Cu4SiS4 (Pa-3) by r²SCAN => ρ 4.41 g/cm³, energy relative to competing phases 77 meV/atom, cohesion energy 3.96 eV atom⁻¹
MgP2O6 (C2/c) by r²SCAN => formation energy from the elements -2.60 eV atom⁻¹
Cs2K2CdP2 (R-3m) by HSE => calculated direct gap Eg^dir 1.62 eV
NaCl-type HoAs by r²SCAN => ρ 8.28 g/cm³, energy relative to competing phases -298 meV/atom, DOS(EF) 0.08 per eV per atom
PbF3 (R-3) by GGA-PBEsol => formation energy from the elements -2.09 eV atom⁻¹
GaBa2SbO6 (Fm-3m) by GW (G0W0@r2SCAN) => calculated energy gap 2.56 eV
CaB2C6 (P6/mmm) by r2SCAN, from the optical spectrum => intraband plasma energy ħω_p 1.70 eV
HfTi2Te (P4/mmm) by r²SCAN => average volume per atom 19.1 A^3/atom
Tl2BrF (R-3m) by rev-vdW-DF2 => average volume per atom 28.2 A^3/atom
ScOF (Pmn21) by r²SCAN => average volume per atom 12.6 A^3/atom [experiment: ScOF (P21/c): volume 11.46 Å³/atom (diffraction)]
AlSrSi3 (I4mm) by r²SCAN => planar-surface αs 38 %, −ε1/ε2 at 300 nm 0.80, reflectance (300 nm) 67 %, visible light transmittance of a film 10 nm thick 26 %, reflectance difference between polarizations at 300 nm 14 points, median-to-maximum ratio of the plasma frequencies along the three principal axes 1
Nb2Se (P4/nmm) by r²SCAN => ρ 7.48 g/cm³, energy relative to competing phases -20 meV/atom, cohesion energy 5.75 eV atom⁻¹, DOS(EF) 0.65 per eV per atom
Ag3O2 (R-3m) by r²SCAN (remark: the magnetic order is undecided) => highest magnetic moment on any atom 0.16 Bohr magnetons, Js 0.09 T, magnitude of the spin polarization at the Fermi level 29 %, magnetic energy difference ΔE = E_other − EFM (lowest-energy other order) 3.8 meV per magnetic atom
SrZr4As6O24 (R-3) by r²SCAN => formation energy from the elements -2.33 eV atom⁻¹
Rb4OF2 (Cmmm) by r²SCAN => ρ 3.50 g/cm³, energy relative to competing phases 29 meV/atom
HgHCO3 (C2/m) by HSE06+D3 => calculated direct gap Eg^dir 5.01 eV, ρ 5.17 g/cm³, energy relative to competing phases -18 meV/atom
Lu2CaRb3F11 (Immm) by a learned potential, on a structure that the potential relaxed and DFT didn't => volume after relaxation with a machine-learning interatomic potential instead of DFT 19.18 A^3/atom, energy of formation ΔEf from a machine-learned interatomic potential at the geometry optimized with that potential rather than DFT -3.874 eV atom⁻¹, ML-potential decomposition energy (negative if stable, structure relaxed by the potential and not by DFT) 40 meV/atom
ThNiAl (P-62m) by phonons alone in r2SCAN, at 300 K => electron mean free path λ at 300 K (r2SCAN) 6.9 nm
Ga2Se5 (P2_1) by r2SCAN+D4 => average volume per atom 27.7 A^3/atom
Te2SeO7 (P-1) by r2SCAN, of the electrons alone, at long wavelengths => birefringence δ 0.127, refr. index 1.898
PtThSi (I4_1md) by r²SCAN => phonon contribution to the resistivity at T = 300 K along the best-conducting axis 87.12 μΩ cm
Ti2CdBaO6 (Pmc2_1), window: 120 400 by r²SCAN => position of the strongest Raman peak between 120 and 400 cm⁻¹ 320 cm-1, differential Raman cross-section per unit volume of the most intense peak between 120 and 400 cm⁻¹ 706.9 10⁻⁹ per cm and steradian, Raman efficiency summed over all non-longitudinal modes between 120 and 400 cm⁻¹ 3704.3 10⁻⁹ per cm and steradian, integrated intensity of the dominant Raman line in the 120 to 400 cm⁻¹ window normalised to the sum over all lines above 50 cm⁻¹ (LO lines excluded) 12 %, ω_max(Γ) without LO-TO splitting 809 cm-1
La2Pd2O5 (P42/m) by r²SCAN => ε_elec from r2SCAN 6.57
Sr2Hg (Pnma) by r²SCAN => average volume per atom 38.3 A^3/atom